DFT results

Al2NP(11-20) surface (space group #156), 3.5 Å film by DFT-HSE06 -> theoretical band gap 3.54 eV
HfZr2TiN4 (space group #10), point defect S_N (next to 2 Hf, 1 Ti and 3 Zr), 25% S by DFT-PBE -> N(E) within ~0.4 eV of EF 0.359 states/eV per atom
Mn3Ge(111) surface (space group #221), 4.1 Å film by DFT-PBE -> total magnetic moment per atom 0.70 μB/atom
Co3Mn (space group #221) by DFT-PBEsol (remark: doubtful) -> V/N 10.0 Å³/atom
Ni3PtGe2Si2 (space group #6) by optB88-vdW -> V/N 14.1 Å³/atom
Sn2PbGe3Se6, sheet by DFT-PBEsol -> formation energy -0.24 eV atom⁻¹
B2CTe (space group P3m1), sheet, 2 layers by rev-vdW-DF2 (remark: doubtful: differences from other cells or methods may come from unequal k-meshes, smearings or other settings) -> N(E) within ~0.2 eV of EF 0.262 states/eV per atom
NiAs-type vanadium monophosphide by DFT-PBEsol -> V/N 13.0 Å³/atom; vs expt.: volume 13.62 Å³/atom (diffraction)
YScAl2N4 (space group #25) by DFT-PBE (remark: doubtful) -> average high-frequency dielectric constant 8.158, n_avg (long-wavelength limit, mean over directions) 2.856
Ba2ZrTiO6 (space group #123) by HSEsol -> theoretical band gap 3.74 eV; vs expt.: Ba2ZrTiO6 (alloy, Pm-3m): band gap 3.3 eV (diffuse reflectance)
zinc blende aluminium antimonide(110) surface, 6.6 Å film by PW91 -> theoretical lowest direct bandgap 0.487 eV; vs expt.: bulk AlSb (F-43m): smallest direct gap 2.22 eV (300 K, optical)
TiVCo2Si2(100) surface (space group #31), 3.6 Å film by DFT-PBE -> E_surf 2.48 J m⁻²
InGa3P4(11-20) surface (space group #156), 4.0 Å film by DFT-PBE -> CBM depth below vacuum 3.77 eV
HgZn2Se3(100) surface (space group #44), 6.1 Å film by HSE06@PBE -> theoretical lowest direct bandgap 2.337 eV
Al5GaAs2Sb4 (space group C2) by PET-OMat-S (machine-learned potential) -> V/N 27.9 Å³/atom
CoNiB2(100) surface (space group #12), 10.8 Å film by PET-OMAD-S (machine-learned potential) -> E_surf 2.40 J m⁻²
Sc4AlInN6 (space group #65) by r2SCAN0 -> theoretical band gap 2.56 eV
anatase-type tin(IV) oxide(110) surface, 4.3 Å film by DFT-PBEsol -> theoretical lowest direct bandgap 1.399 eV; vs expt.: bulk SnO2 (rutile, P42/mnm): band gap 3.7 eV
disilicon carbide(100) surface (space group #44), 6.5 Å film by DFT-PBEsol -> ionisation energy 5.10 eV
W4MoSi10 (space group Fmmm), Ti substituting for W (site 1 of 2), 1 in 12 by DFT-PBEsol -> energy of substitution -0.33 eV
LaTiSi2 (space group #26) by DFT-PBE -> length of lattice vector a 3.731 Å, unit-cell parameter b 6.303 Å, c-axis length 7.230 Å, density ρ 4.745 g/cc, mean nearest-neighbour (NN) spacing 2.617 Å, minimum nearest-neighbour distance 2.403 Å
BaPt2S3 (space group #92) by DFT-PBEsol -> theoretical largest energy gap near the Fermi level 0.833 eV, theoretical electronic gap between occupied and empty levels 0.833 eV
Pd4SiGe3 (space group #11) by DFT-PBE -> formation energy -0.42 eV atom⁻¹
MnFeS2O8 (space group #12) by DFT-PBE -> largest atomic spin magnetic moment 4.532 Bohr magnetons, alloy formation enthalpy from the Cmcm parent compounds MnSO4 and FeSO4 -1.627 meV/atom
ThCr2Si2-type LaCo2P2(101) surface, 7.1 Å film by PET-OMat-S (machine-learned potential) -> E_surf 1.15 J m⁻²
ZrVC2 (space group #166) by DFT-r2SCAN (remark: doubtful: it includes the strain energy of another functional's geometry) -> formation energy -0.71 eV atom⁻¹
TaNb2P3 (space group Cm), neutral Nb vacancy (site 2 of 4), 36-atom cell, from the pure elements by DFT-PBEsol (remark: doubtful) -> E_form 4.74 eV
Ta2SiS2 (space group #166), free-standing 2D crystal, 2 layers by PBE+D3(BJ) -> mean nearest-neighbour (NN) spacing 2.501 Å, separation of the outermost nuclei along the surface normal 14.49 Å, average interlayer spacing 8.579 Å
ZrTiSi4 (space group #38), point defect Hf_Ti, 1 in 5 by DFT-PBEsol -> N(E) within ~0.4 eV of EF 0.272 states/eV per atom
TaSSe (space group #156), point defect I_Se (site 4 of 4), 1 in 12 by PBE+D3(BJ) -> energy of substitution 0.06 eV
Pb6SSe5 (space group #10) by SevenNet-0 (machine-learned potential) -> formation energy -0.57 eV atom⁻¹
GaAlP2 (space group #115), neutral point defect V_Ga, 32-atom cell, from the pure elements by SevenNet-0+D3(BJ) (machine-learned potential) -> E_form 2.88 eV